DFT results

Calculations on Fe6TlGe (P4/mmm) with hybrid DFT (HSE06) (remark: doubtful: it relaxed to a cell whose proportions differ from the given one's by over 8%) yield an energy of formation of 0.09 eV/atom. Calculations on orthorhombic copper antimony ditelluride (Amm2, #38) with DFT (r2SCAN) yield an energy of formation of 0.04 eV/atom. Calculations on rhombohedral CuLa2Ba (R-3m, #166) with DFT (PBEsol) yield an energy of formation of 0.14 eV/atom. Calculations on cubic PtTi3 (Pm-3m, #221) with DFT (LDA) yield an energy of formation of -0.52 eV/atom. Calculations on tetragonal CoIrFe4Ge2 (P-4m2, #115) with hybrid DFT (HSE06) (remark: doubtful: it includes the strain energy of another functional's geometry) yield an energy of formation of -0.17 eV/atom. Calculations on SrLi2Cu (Cmcm) with PET-OMat-S (machine-learned potential) yield an energy of formation of -0.03 eV/atom. With r2SCAN+D3(BJ), we obtain for orthorhombic VSe5 (Cmcm, #63) (ferromagnetically ordered) an energy of formation of -0.41 eV/atom. Calculations on CaRu2BSi2 (P4/mmm) with RPA@r2SCAN yield an energy of formation of -0.48 eV/atom. With DFT (r2SCAN), we obtain for orthorhombic BiCu2LaO2Te2 (Cmm2, #35) an energy of formation of -1.37 eV/atom. With MS-PBEl, we obtain for Y2ScIrAl3Sn2 (Amm2) (remark: doubtful: it includes the strain energy of another functional's geometry) an energy of formation of -0.81 eV/atom. Calculations on orthorhombic Ni3Pt5 (Cmmm, #65) with DFT (r2SCAN) yield an energy of formation of -0.10 eV/atom. With hybrid DFT (HSE06), we obtain for cubic ordered ZrRhSb0.75As0.25 (P-43m, #215) an energy of formation of -1.29 eV/atom. With DFT (PBEsol), we obtain for hexagonal CuCo3CaB (P6/mmm, #191) an energy of formation of -0.11 eV/atom. Calculations on Bi2Ta2O7 (Fd-3m) with TPSS (remark: doubtful: it includes the strain energy of another functional's geometry) yield an energy of formation of -2.01 eV/atom. With hybrid DFT (HSE06), we obtain for tetragonal Cd2Os2LaC (P4/mmm, #123) an energy of formation of 0.12 eV/atom. With hybrid DFT (HSE06), we obtain for tetragonal CuUAs2 (P4/nmm, #129) (remark: doubtful: it includes the strain energy of another functional's geometry) an energy of formation of -0.85 eV/atom. Calculations on monoclinic Cu3AsS4 (Pm, #6) with DFT (PBEsol) yield an energy of formation of -0.17 eV/atom. As measured, Cu3AsS4 (Pmn21) has a formation enthalpy of -172.2 kJ/mol, or -0.2231 eV/atom (powder, 298 K, EMF). With DFT (r2SCAN), we obtain for Cd2ZnGe2O7 (P-421m) an energy of formation of -1.58 eV/atom. Calculations on trigonal Ga2NiCo3 (P-3m1, #164) with DFT (PBEsol) yield an energy of formation of -0.21 eV/atom. With optB88-vdW, we obtain for orthorhombic MgIn2SiSn2 (Ibam, #72) (remark: doubtful: it includes the strain energy of another functional's geometry) an energy of formation of 0.12 eV/atom. Calculations on triclinic GaAl2Zn3Au3Ti3 (P-1, #2) with PET-OMat-S (machine-learned potential) yield an energy of formation of -0.38 eV/atom. With r2SCAN+SOC, we obtain for trigonal Sn3Pb3S4Se2 (P3m1, #156) an energy of formation of -0.49 eV/atom. Calculations on monoclinic ordered Pd3Te0.5Se3.5 (Cm, #8) with DFT (r2SCAN) (remark: doubtful: it includes the strain energy of another functional's geometry) yield an energy of formation of -0.28 eV/atom. With DFT (LDA), we obtain for orthorhombic RhTa (Pmma, #51) (remark: doubtful: it includes the strain energy of another functional's geometry) an energy of formation of -0.46 eV/atom. With PET-MAD-S 1.6 (machine-learned potential), we obtain for tetragonal AlKSe2 (I4/mcm, #140) an energy of formation of -1.34 eV/atom. With PET-OMat-S (machine-learned potential), we obtain for tetragonal CoSrS2 (P4/nmm, #129) an energy of formation of -1.15 eV/atom. Calculations on rhombohedral In5N3As2 (R3m, #160) with MACE-MPA-0 (machine-learned potential) yield an energy of formation of 0.12 eV/atom. With rev-vdW-DF2, we obtain for Mo3VSe8 (Imm2) an energy of formation of -0.68 eV/atom. With hybrid DFT (HSE06), we obtain for TeSe (F-43m) (remark: doubtful: it includes the strain energy of another functional's geometry) an energy of formation of 0.67 eV/atom. Calculations on tetragonal Cu6CaAs2 (P4/mmm, #123) with revTPSS (remark: doubtful: it includes the strain energy of another functional's geometry) yield an energy of formation of -0.24 eV/atom. With r2SCAN+D3(BJ)+SOC, we obtain for tetragonal Ga5IrHf (P4/mmm, #123) an energy of formation of -0.44 eV/atom. Calculations on trigonal InCuSc2O5 (P3m1, #156) with r2SCAN+rVV10 yield an energy of formation of -2.52 eV/atom.